DFT results

SrGaSbO [R3m] by r²SCAN with independent particles and r²SCAN's gap => high-frequency dielectric constant ε∞ in the independent-particle approximation 8.47, variation of the optical absorption onset with polarisation 1.46 eV
BaY3Zn4Se2 [R-3m] by r2SCAN => crystal density 5.75 g cm⁻³, energy above the convex hull of competing phases 26 meV/atom, atomisation energy per atom 3.66 eV atom⁻¹, density of states at the Fermi level 0.41 per eV per atom
KPb4S5 [I4/m] by linear response in r²SCAN => r2SCAN electron-phonon coupling strength 0.92
Ca(IO3)(OH) [P1] by HSE06 => theoretical lowest direct bandgap 5.14 eV
Lu3Al2F15 [P2/c] by r2SCAN => εs 6
Zr4CuGe [I422] by PBEsol with the coupling to phonons => electronic specific heat coefficient γ 27.73 mJ/(mol K²)
NbO2I [Ama2] by rev-vdW-DF2 => formation energy -2.1 eV atom⁻¹
BaMgGe2 [Pnma] by PBEsol => transport spin polarization (negative if minority spins dominate) 0.0 %, ratio of the largest to the intermediate principal plasma frequency 1.3
AlN [P6_3/mmc] by HSE06 => mean atomic volume 8 Å3/atom; vs experiment: AlN (P63mc): volume = 10.43 Å³/atom (diffraction)
RuP [F-43m] by r2SCAN => theoretical electronic band gap 0.0 eV
LiCd2SbTe [R3m] by r2SCAN => crystal density 5.29 g cm⁻³, atomisation energy per atom 2.17 eV atom⁻¹, density of states at the Fermi level 0.009 per eV per atom
YH3 [P63/mmc] by r2SCAN => net magnetic moment μ 0.0 μB/atom
WMo2Se2S4 [P3m1] by r²SCAN+D4 => formation energy -0.9 eV atom⁻¹
ZrAuTl [F-43m] by r2SCAN (remark: without LO-TO splitting) => highest optical phonon frequency at Γ 164 1/cm
VMnCo2 [Fm-3m] by r2SCAN => crystal density 7.82 g cm⁻³, energy above the convex hull of competing phases -34 meV/atom, atomisation energy per atom 4.55 eV atom⁻¹, density of states at the Fermi level 0.66 per eV per atom
Na2SrSnS4 [Fmm2] by DD-r²SCANH with spin-orbit coupling => theoretical electronic band gap 4.1 eV; vs experiment: Na2SrSnS4 (trigonal, R3c): band gap = 3.12 eV
CsSb3O4I2 [P1] by G0W0 with spin-orbit coupling => theoretical electronic band gap 3.5 eV
Y3GaAlSi4 [P3m1] by PBEsol => mean atomic volume 19 Å3/atom
tetragonal InTe [I4/mcm] by r²SCAN+rVV10 => negative of the ratio of the real to the imaginary part of the permittivity at 532 nm 0.00, R(532 nm) 47 %, visible light transmittance of a film 10 nm thick 26 %, polarization contrast in reflectance at 532 nm 3 points
Cs2KBi [F-43m] by r2SCAN => crystal density 4.53 g cm⁻³, energy above the convex hull of competing phases 15 meV/atom, atomisation energy per atom 1.63 eV atom⁻¹
Be3WN4 [P-43m] by r2SCAN => formation energy -1.0 eV atom⁻¹
LaGaH6 [R-3], temperature: 300, bands: hse06, carriers: holes, doping: 19 by phonons at Γ and the response to a field (r²SCAN) => AMSET input static dielectric constant ε0 21.5, effective polar phonon frequency in energy units 84 meV
spinel CdIn2Se4 by r²SCAN+rVV10 => mh* along the heaviest direction 1.07 m_0, VB1–VB2 splitting at the VBM 0.44 eV, minimum interband spacing to the next-higher band over near-edge electron states 0.77 eV, minimum VB1–VB2 splitting over states near the VBM 0.00 eV, absolute CBM offset between spin channels 0.00 eV, depth of the highest opposite-spin valence state below the valence band maximum 0.00 eV
In4Sb3Te [P-43m] by PBEsol, harmonic => PBEsol frequency of the lowest zone-center optical mode (imaginary given as negative) 31 1/cm, ω_max(Γ) (PBEsol, no NAC) 166 1/cm, lowest cell-doubling zone-boundary phonon frequency from PBEsol (imaginary frequencies given as negative) 24 1/cm, most negative phonon frequency (PBEsol, 0 if no imaginary modes) 0 1/cm, maximum lattice vibrational frequency at the PBEsol level 168 1/cm, centroid of the PBEsol phonon density of states 102 1/cm
CsRbO [R3m] by DD-r²SCANH with spin-orbit coupling => theoretical electronic band gap 3.3 eV
RuRhSb2 [P21/m] by r²SCAN+rVV10 => net magnetic moment μ 0.0 μB/atom
PdH [P63/mmc] by r2SCAN => mean atomic volume 9 Å3/atom; vs experiment: PdH (Fm-3m): volume = 8.12 Å³/atom (diffraction)
NaPrNi2O6 [R32] by r2SCAN => mean atomic volume 10 Å3/atom
Hf3O4F4 [Cmmm] by HSE06 => high-frequency dielectric constant 3.07, lowest optical phonon frequency at Γ 50 1/cm, highest optical phonon frequency for q → 0 including the nonanalytic term 860 1/cm
Pt13In9 [C2/m] by r²SCAN, from the optical spectrum => ħω_p (Drude) 3.46 eV
Li2IrSn [F-43m] by r2SCAN => ρph(300 K) along the best-conducting direction (r2SCAN) 9.13 μΩ cm, resistivity anisotropy ρ_max/ρ_min (r2SCAN) 1, phonon contribution to the resistivity at 77 K (Ziman formula, r2SCAN meta-GGA) 1.62 μΩ cm, temperature coefficient of the phonon-limited resistivity at 300 K in r2SCAN 0.37 % per K, τ_Drude (300 K, r2SCAN) 11.7 fs, r2SCAN plasma frequency 6.76 eV
Nd2TiO2N2 [P4/nmm], spin-unpolarized by r2SCAN => formation energy -2.5 eV atom⁻¹